With AM05, we obtain for hexagonal Cu2La2SbP in P-6m2 a mean atomic volume of 21.7 Å3/atom.

Calculations on orthorhombic YBO2S in Cmc2_1 with r2SCAN yield a mean atomic volume of 18.4 Å3/atom.

Calculations on Ba4Mg2Sb3As in Cm with r2SCAN yield a mean atomic volume of 37.3 Å3/atom.

Calculations on ScZrCdZn in P4mm with r2SCAN yield a mean atomic volume of 20.0 Å3/atom.

With LDA, we obtain for PbAlBHfSe6 in R3 a mean atomic volume of 24.2 Å3/atom.

With PET-OMAD-S (machine-learned potential), we obtain for orthorhombic intermetallic TiZr2Pt in Ama2 a mean atomic volume of 18.2 Å3/atom.

With HISS, we obtain for CdY2Ag in P4/mmm (+2.4% biaxial strain in the (001) plane) a mean atomic volume of 26.3 Å3/atom.

With BEEF-vdW, we obtain for trigonal ordered Cd0.125Mg0.875O in P3m1 a mean atomic volume of 12.8 Å3/atom.

With HSEsol+SOC, we obtain for tetragonal intermetallic V2Al in I4/mmm a mean atomic volume of 13.6 Å3/atom.

Calculations on hexagonal ZrCuGe (zirconium copper germanide) in P6_3/mmc with HSE06 yield a mean atomic volume of 16.3 Å3/atom.

When unstrained PdSe2 (Pbca) is measured, the volume is 21.20 Å³/atom (diffraction). Calculations on monoclinic PdSe2 (palladium selenide) in P2_1/c (-1% biaxial strain in the (001) plane) with optB88-vdW yield a mean atomic volume of 22.5 Å3/atom.

As measured, CuScO2 (P63/mmc) has a volume of 12.77 Å³/atom (100 K, diffraction). With MS0, we obtain for hexagonal delafossite CuScO2 a mean atomic volume of 13.0 Å3/atom.

As measured, MoP (P-6m2) has a volume of 14.35 Å³/atom (diffraction). With OFR2, we obtain for hexagonal MoP a mean atomic volume of 14.3 Å3/atom.

Calculations on trigonal ordered MgS0.5Te0.5 in P3m1 (+1.5% biaxial strain in the (0001) plane) with rSCAN yield a mean atomic volume of 28.3 Å3/atom.

Calculations on Th3As4 in R-3m with PET-OMat-S (machine-learned potential) yield a mean atomic volume of 27.3 Å3/atom.

With rMS-RPBEl, we obtain for Fe3As2 in P-3m1 a mean atomic volume of 13.2 Å3/atom.

With vdW-DF-C09, we obtain for orthorhombic Ca3SeC3 in Cmmm a mean atomic volume of 20.6 Å3/atom.

Calculations on orthorhombic CuAlGaO4 (copper aluminum gallium oxide) in Imma with r2SCAN+D3(BJ)-ATM (remark: doubtful: the cells may differ in a second way, such as a distortion that only some of them made, so their differences needn't come from the stated change) yield a mean atomic volume of 9.7 Å3/atom.

Calculations on orthorhombic Cd3SSe2 in Imm2 with PBEsol yield a mean atomic volume of 26.9 Å3/atom.

Calculations on tetragonal intermetallic Co2Ni3Ag in P4/mmm (+1.5% biaxial strain in the (001) plane) with r2SCAN yield a mean atomic volume of 11.9 Å3/atom.

With r2SCAN, we obtain for monoclinic IrRh2Si2 (iridium rhodium silicide) in C2/m a mean atomic volume of 13.9 Å3/atom.

Calculations on orthorhombic intermetallic Ta3Ir6Cu2Au in Immm with GAM yield a mean atomic volume of 15.1 Å3/atom.

Calculations on tetragonal ordered Mg0.5Zn0.5O in P4/nmm (-3% biaxial strain in the (001) plane) with PET-OMat-S (machine-learned potential) yield a mean atomic volume of 9.7 Å3/atom.

Calculations on rhombohedral LaPd2Sb (lanthanum palladium antimonide) in R-3m with PET-OMAD-S (machine-learned potential) yield a mean atomic volume of 21.8 Å3/atom.